First-principles data

- cubic KBiHf2O6 (space group Fm-3m, cubic): DFT (r2SCAN) (remark: doubtful) directionally averaged hole effective mass (harmonic mean) 1.607 m_0
- orthorhombic SnHf2SiO8 (space group Immm, orthorhombic): DFT-PBEsol directionally averaged hole effective mass (harmonic mean) 1.575 m_0
- HfSnGeSi3N8 (space group Pm), at 1.5 GPa: DFT-PBE (remark: doubtful) directionally averaged hole effective mass (harmonic mean) 1.565 m_0
- hexagonal ordered AlSe0.25S0.75 (space group P-6m2, hexagonal): DFT (r2SCAN) directionally averaged hole effective mass (harmonic mean) 0.580 m_0
- PdP2 (space group C2/c): DFT-PBE directionally averaged hole effective mass (harmonic mean) 0.906 m_0
- tetragonal ordered MgS0.5Te0.5 (space group P4/mmm, tetragonal), under an applied pressure of 2 GPa: GLLB-SC (remark: doubtful) directionally averaged hole effective mass (harmonic mean) 0.420 m_0
- SnO2 (space group P6222): RPBE+D3 (remark: doubtful) directionally averaged hole effective mass (harmonic mean) 6.615 m_0
- monoclinic YSc4In2N7 (space group Cm, monoclinic), +1.2% [010] uniaxial strain: DFT-PBEsol directionally averaged hole effective mass (harmonic mean) 0.457 m_0, strain energy 1.682 meV per atom, uniaxial normal stress (compression negative) 3.864 GPa
- rhombohedral As2FeAlO6 (space group R3m, rhombohedral): DFT-PBEsol (remark: doubtful) directionally averaged hole effective mass (harmonic mean) 2.401 m_0
- GeTiO4 (space group P-421m): DFT-PBE directionally averaged hole effective mass (harmonic mean) 1.734 m_0
- tetragonal SrPbTi2O6 (space group P4/mmm, tetragonal), biaxial ε_∥ = -1%, (001) plane: DFT (LDA) directionally averaged hole effective mass (harmonic mean) 0.776 m_0, strain energy 3.311 meV per atom, average in-plane stress (tensile positive) -4.332 GPa
- monoclinic ordered Hf0.75Zr0.25Se2 (space group C2/m, monoclinic): DFT-PBE directionally averaged hole effective mass (harmonic mean) 0.513 m_0
- rhombohedral As2O2Te (space group R3m, rhombohedral): DFT-PBE (remark: doubtful) directionally averaged hole effective mass (harmonic mean) 0.159 m_0
- monoclinic Bi3V3N8 (space group Pm, monoclinic), -2.4% [100] uniaxial strain: DFT-PBE (remark: doubtful) directionally averaged hole effective mass (harmonic mean) 0.794 m_0
- tetragonal Ba2TiSnO6 (space group P4/mmm, tetragonal): DFT-PBEsol (remark: doubtful) directionally averaged hole effective mass (harmonic mean) 1.149 m_0
- orthorhombic ordered In0.5Al0.5N (space group Pmn2_1, orthorhombic): DFT-PBE directionally averaged hole effective mass (harmonic mean) 0.409 m_0
- SrSnZr2O6 (space group Pmm2): DFT-PBEsol (remark: doubtful) directionally averaged hole effective mass (harmonic mean) 2.057 m_0
- rhombohedral ordered ZnS0.5Se0.5 (space group R3m, rhombohedral), under an applied pressure of 3 GPa: PBE+D3 directionally averaged hole effective mass (harmonic mean) 0.300 m_0
- rhombohedral MgZnSi2O6 (space group R3, rhombohedral), -2.4% [11-20] uniaxial strain: DFT-PBEsol (remark: doubtful) directionally averaged hole effective mass (harmonic mean) 1.934 m_0
- rhombohedral ZrSiC2 (space group R3m, rhombohedral): DFT (LDA) directionally averaged hole effective mass (harmonic mean) 0.810 m_0
- rhombohedral ordered GaSe0.5S0.5 (space group R3m, rhombohedral): DFT-PBE directionally averaged hole effective mass (harmonic mean) 0.309 m_0
- monoclinic GeSSe (space group C2, monoclinic), ordered variant in C2: RPBE directionally averaged hole effective mass (harmonic mean) 0.586 m_0
- monoclinic ordered Sc0.5Al0.5N (space group Cm, monoclinic), -1.5% [001] uniaxial strain: DFT (r2SCAN) directionally averaged hole effective mass (harmonic mean) 0.959 m_0, strain energy 0.536 meV per atom, uniaxial normal stress (compression negative) -0.771 GPa
- tetragonal ordered Ba0.5Ca0.5F2 (space group P4/mmm, tetragonal), (001)-plane biaxial strain: +3%, cell clamped out of plane: DFT-PBE (remark: doubtful) directionally averaged hole effective mass (harmonic mean) 2.745 m_0
- orthorhombic ordered Hf0.25Zr0.75Se2 (space group Pmm2, orthorhombic): DFT-PBEsol (remark: doubtful: the gap is so narrow that the bands may be inverted) directionally averaged hole effective mass (harmonic mean) 0.242 m_0
- trigonal Cd3Zn3SSe5 (space group P3m1, trigonal): RPBE directionally averaged hole effective mass (harmonic mean) 0.316 m_0
- tetragonal CdSn2ZnO4 (space group P4/nmm, tetragonal): PBE+D3(BJ) directionally averaged hole effective mass (harmonic mean) 0.662 m_0
- orthorhombic Sc2BiAl3O9 (space group Cmmm, orthorhombic): DFT-PBE directionally averaged hole effective mass (harmonic mean) 0.994 m_0
- tetragonal AlZr2NbO8 (space group I-4, tetragonal), -3% [001] uniaxial strain: DFT-PBEsol (remark: doubtful) directionally averaged hole effective mass (harmonic mean) 1.256 m_0
- monoclinic ordered Si2.5Ge0.5N4 (space group Cc, monoclinic), under +6.75% shear between [001] and [010]: DFT-PBEsol (remark: doubtful) directionally averaged hole effective mass (harmonic mean) 1.373 m_0
- Ruddlesden-Popper Sr2TiO4, under an applied pressure of 2 GPa: DFT (r2SCAN) directionally averaged hole effective mass (harmonic mean) 1.487 m_0
- cubic CsPbBr3 (space group Pm-3m), +1.6% uniaxial strain along [111]: GLLB-SC directionally averaged hole effective mass (harmonic mean) 0.203 m_0; vs measured: unstrained CsPbBr3 (Pnma): hole mass 0.24 m_e (single crystal, angle-resolved photoelectron spectroscopy)